DFT results

1. ZrSnS4(110) surface [Imma, no. 74], 10.2 Å film: HSE06@PBE E_vac − E_VBM 6.76 eV
2. AlIn2GaO6 [R3, no. 146]: HSE06@PBE calculated VBM–CBM gap 3.48 eV
3. InGaSc2O6 [R3, no. 146]: DFT (PBEsol) (remark: doubtful) harmonic mean of the directional hole effective masses 1.767 m0
4. InSc2N3 [Immm], (010) surface, 4.5 Å film: DFT (PBEsol) average nearest-neighbour interatomic distance 2.186 angstrom, extent of the slab's atomic coordinates along the surface normal 2.473 angstrom, separation of the closest pair of atoms 2.142 angstrom
5. Hf2TiC3 [P-3m1, no. 164], neutral Va_Ti, 24-atom cell, from the pure elements: PET-MAD-S 1.6 (machine-learned potential) E_form 9.54 eV
6. niobium phosphide [I41md, no. 109], Ta_Nb, 1 in 18: DFT (r2SCAN) cell length a 3.340 angstrom, c lattice constant 11.44 angstrom, average distance from the impurity site to the 6 nearest atoms 2.539 angstrom, change in average atomic volume -0.077 %
7. rocksalt chromium monotelluride: SevenNet-l3i5 (machine-learned potential) V/N 23.4 A^3/atom; vs experiment: CrTe (P63/mmc): volume = 21.31 Å³/atom (diffraction)
8. Ge2BiSb3Te8 [Pm], sheet, 1 layer: HSE06@PBE calculated VBM–CBM gap 0.69 eV